DFT results

Formula & Space group & Case & Functional & V/N [Å³ per atom] & experimental value \\
\hline
HoCs$_3$Br$_6$ & Fm$\bar{3}$m & at p = 1.5 GPa & MACE-MPA-0 (machine-learned potential) & 43.6 & - \\
Ti2InC & P63/mmc & at 12 GPa & PW91 & 14.1 & - \\
3R-GaSe & - & ε$_{biax}$ = +1.2% in the (0001) plane & r²SCAN+D3(BJ) & 24.9 & unstrained GaSe (P63/mmc): volume = 24.24 Å³/atom (diffraction) \\
ZrTi3O8 & Cm & -1% biaxial strain in the (100) plane & MACE-MPA-0+D3(BJ) (machine-learned potential) & 12.8 & - \\
BiSbTe$_3$ & R3m & under uniaxial strain of +1.5% in the [1$\bar{1}$00] direction & PET-OMat-S+D3(BJ) (machine-learned potential) & 33.0 & - \\
Chevrel-phase Mo$_6$LiSe$_8$ & - & - & PBEsol & 19.7 & - \\
AlGa$_5$P$_3$As$_3$ & Pmm2 & under uniaxial strain of +1% in the [001] direction & GFN1-xTB (tight binding) & 22.9 & - \\
CSiO4 & C2221 & - & MACE-MPA-0 (machine-learned potential) & 10.6 & - \\